Simulation summary

Formula & Symmetry & System & experiment & Theory & Remark & Result \\
\hline
Sc5TiN6 & P-1 & no spin & - & DFT-r2SCAN & - & volume 11.0 Å3/atom \\
Ta$_{8}$Ti$_{7}$LaC$_{16}$ & P$\bar{1}$, #2 & - & - & DFT-PBEsol & - & compression modulus 277 GPa \\
BaGaN & C2/m & - & - & DFT-r2SCAN & - & density 5.20 g cm⁻³; energy relative to competing phases 53 meV/atom; crystal binding energy relative to isolated atoms 3.85 eV/atom; DOS at E$_{F}$ 0.24 per eV per atom \\
In$_{3}$Rh$_{2}$Li$_{3}$ & R3m, #160 & - & - & DFT-r2SCAN & - & compression modulus 88 GPa \\
tetragonal lithium yttrium tetrafluoride & - & - & band gap 10.3 eV (scheelite, single crystal) & DFT-HSE06 & - & calculated energy band gap 10.33 eV \\
IrMgGe(100) slab & Pnma, #62 & - & - & DFT-r2SCAN & - & specific surface energy 1.32 J/m² \\
Sr$_{5}$Ge$_{2}$Bi & I4/mcm, #140 & - & - & r2SCAN+rVV10 & - & volume 33.8 Å3/atom \\
ZrGd$_{2}$O$_{5}$ & Cmcm, #63 & - & - & DFT-r2SCAN & - & compression modulus 145 GPa \\
BiSbSe3 & Pnma & neutral Se vacancy, Se-rich & - & HSE06+D3 & - & E$_{f}$ 1.87 eV \\
MnBi$_{4}$Si$_{5}$O$_{18}$ & Pm, #6 & - & - & DFT-HSE06 & - & volume 14.1 Å3/atom \\
V$_{6}$Si$_{5}$(001) slab & Ibam, #72 & - & - & DFT-PBEsol & - & specific surface energy 2.47 J/m² \\
InGd(211) slab & P4/mmm, #123 & - & - & DFT-r2SCAN & perhaps lowered by a distortion & specific surface energy 0.98 J/m² \\
fluorite-type CoSi2 & Fm-3m & dilute Na solute & - & DFT-r2SCAN & - & Na solution enthalpy 3.26 eV; dissolution energy of sodium at saturation 3.26 eV; change in crystal volume on incorporating a single sodium impurity 8.1 Å³; binding energy of the sodium–vacancy complex 1.07 eV \\
Ga$_{5}$Ni$_{2}$Y & Immm, #71 & - & - & DFT-r2SCAN & - & elongation of the equilibrium crystal shape 1.04; flatness of the equilibrium crystal habit 1.051; area fraction of the dominant facet family in the Wulff shape 36 %; surface energy weighted by Wulff facet area fractions 1.18 J/m²; 5 nm particle formation energy -0.356 eV/atom; equilibrium morphology sphericity 0.93 \\
NiTlS & P4/nmm, #129 & - & - & r2SCAN+rVV10 & - & density 8.42 g cm⁻³; energy relative to competing phases 101 meV/atom; crystal binding energy relative to isolated atoms 3.75 eV/atom; DOS at E$_{F}$ 0.75 per eV per atom \\
epsilon-NbN & P63/mmc & - & NbN (NaCl type, Fm-3m): cohesive energy 7.405 eV per atom; NbN (fcc, Fm-3m): density 8.4 g/cm³ (298 K) & DFT-r2SCAN & - & density 8.17 g cm⁻³; energy relative to competing phases 246 meV/atom; crystal binding energy relative to isolated atoms 6.70 eV/atom; DOS at E$_{F}$ 0.65 per eV per atom \\
As4Se4 & P21/c & neutral Se vacancy, Se-rich & - & r2SCAN+rVV10 & - & E$_{f}$ 0.74 eV \\
Co$_{4}$Mn$_{3}$Ge$_{6}$ & Cmm2, #35 & - & - & DFT-r2SCAN & - & largest atomic magnetic moment 4.00 Bohr magnetons; net magnetization 0.70 T; magnitude of the spin polarisation of the Fermi-level density of states 16 %; E(lowest non-FM order) − E(FM) 8 meV per magnetic atom \\
MoAl$_{7}$La$_{24}$O$_{48}$ & Cm, #8 & - & - & DFT-HSE06 & - & volume 15.6 Å3/atom \\
CdZn26S27 & F-43m & - & - & r2SCANh & - & volume 19.8 Å3/atom \\
Sn$_{8}$Pd$_{40}$Y$_{7}$La & I4/mmm, #139 & - & - & DFT-r2SCAN & - & density 9.79 g cm⁻³; energy relative to competing phases 24 meV/atom; crystal binding energy relative to isolated atoms 4.69 eV/atom; DOS at E$_{F}$ 0.16 per eV per atom \\
Al$_{15}$InCu$_{16}$Se$_{16}$S$_{16}$(201) slab & C2, #5 & - & - & DFT-r2SCAN & - & specific surface energy 0.53 J/m² \\
Hf$_{5}$N$_{2}$ & C2/c, #15 & - & - & r2SCAN+rVV10 & - & compression modulus 178 GPa \\
Be (beryllium) & P6$_{3}$/mmc, #194 & (10$\bar{1}$1) surface & Be (P63/mmc): work function 4.98 eV & r2SCAN+rVV10 & - & work function φ 5.12 eV \\